Simulation summary

With AM05, we obtain for SnNiCoSi (space group No. 99) ((001) biaxial strain, ε = -0.5%) an average volume per atom of 13.4 Å^3/atom.
Calculations on InScN2 (space group No. 156) ((0001) biaxial strain, ε = -2%) with GW (G0W0 from PBE) yield a calculated E_g^dir of 2.173 eV.
With DFT-PBE, we obtain for NiLa2SiO6 (space group No. 123) a formation energy of -2.63 eV/atom.
Calculations on V2Ti3N5 (space group No. 71) with DFT-r2SCAN yield a formation energy of -1.66 eV/atom.
With DFT-PBEsol, we obtain for LiMnRhO4 (space group Imma) (+1% uniaxial strain along [100]) a lattice parameter a of 5.774 Å, a b of 6.066 Å, a c-axis lattice parameter of 8.143 Å, a density ρ of 5.328 g cm⁻³, a nearest-neighbor distance averaged over all atoms of 1.929 Å and a minimum first-shell coordination distance d_min of Mn of 1.895 Å.
Calculations on CdPbSSe (space group Cm) with rSCAN yield a hole effective mass m_h* harmonically averaged over directions of 0.724 m_e.
Calculations on CdPb3S4 (space group No. 47) with DFT-r2SCAN yield an electron band mass of 0.30 m_e.
With SevenNet-0 (machine-learned potential), we obtain for diaspore (HAlO2) an isotropic shear modulus μ (Hill approximation) of 110.2 GPa, a Young's modulus (Voigt–Reuss–Hill average) of 267.8 GPa, a Hill-averaged Poisson ratio of 0.215, a polycrystalline P-wave velocity of 9.572 km s⁻¹, a v_t (polycrystal) of 5.767 km s⁻¹ and a Debye characteristic temperature from elastic data of 969.2 K. When HAlO2 (Pnma) is measured, the shear modulus is 117.2 GPa (by Brillouin spectroscopy, on a single crystal). When HAlO2 (Pmn21) is measured, the longitudinal speed of sound is 10.04 km/s (single crystal, 295 K, Brillouin scattering) and the transverse speed of sound is 6.41 km/s (single crystal, 295 K, Brillouin scattering).
With DFT-PBEsol, we obtain for Cd4SeTe3 (space group P3m1) a min. optical phonon freq. at Γ (imag. as negative) of 24.77 cm-1.
With DFT-PBEsol, we obtain for Ba2CsAsBr2 (space group No. 187) (remark: without LO-TO splitting) a highest Γ-point phonon frequency of 158 cm-1.
Calculations on GaAlPAs (space group No. 26) (under an applied pressure of 2 GPa) with DFT-PBEsol (remark: doubtful) yield a static relative permittivity of 12.1.
Calculations on NbP (space group No. 109) with PBEsol0 yield a calculated VBM–CBM gap of 0.00 eV. In experiments on it, the band gap is 0 eV (a metal, no gap).
Calculations on a nanosheet of AlSe with PBE0@PBE yield a calculated E_g^dir of 4.075 eV.
Calculations on Pt3Ir (space group No. 123) (shear strain of +1.2% between the [100] and [001] directions) with rev-vdW-DF2 yield an average DOS within approximately ±0.2 eV of the Fermi level of 1.652 states/eV per atom, a ΔE vs. the undeformed cell of 0.812 meV/atom and a shearing stress of 1.448 GPa.
With MACE-MPA-0 (machine-learned potential), we obtain for rock-salt SnSe (space group No. 225) (remark: doubtful: it includes the strain energy of another functional's geometry) a structural energy difference relative to the Cmcm form of -6.43 meV/atom.
Calculations on a nanosheet of BiSnSbS4 with DFT-r2SCAN (remark: doubtful) yield an IP of 6.00 eV.
Calculations on Al5Ga3N8 (space group No. 8) ((001) biaxial strain, ε = -0.5%) with DFT-PBE yield a hole effective mass m_h* harmonically averaged over directions of 0.642 m_e.
Calculations on gray antimony (Sb) with DFT-r2SCAN (remark: doubtful: the k-mesh, or the interpolation on it, may be too coarse) yield an average DOS within approximately ±0.2 eV of the Fermi level of 0.069 states/eV per atom.
With DFT-PBEsol, we obtain for HfO2 (space group P42/nmc) (+4.5% biaxial strain in the (001) plane) a min. optical phonon freq. at Γ (imag. as negative) of -103.8 cm-1, a mean clamped-ion dielectric constant of 5.212, a direction-averaged n(0) of 2.283 and an optical anisotropy Δn (n_e − n_o) of -0.207. Measurements on unstrained HfO2 (phase not stated) find an electronic permittivity of 4 (from refractive index squared) and a refractive index of 1.95 (infrared).
Calculations on Ga3AlP3As (space group P3m1) with PET-MAD-S 1.6 (machine-learned potential) yield a formation energy of -0.54 eV/atom.
Calculations on Mg2GeZn2O5 (space group R3m) with DFT-PBE yield an average volume per atom of 13.1 Å^3/atom.
With TPSS, we obtain for Ir2TlPb2 (space group P-3m1) an electronic DOS g(E_F) of 0.317 states/eV per atom.
With DFT-PBE, we obtain for ZnMg4S5 (space group No. 12) a formation energy of -1.24 eV/atom.
With DFT-PBEsol, we obtain for Bi4Zn4CaSr (space group No. 10) a formation energy of -0.28 eV/atom.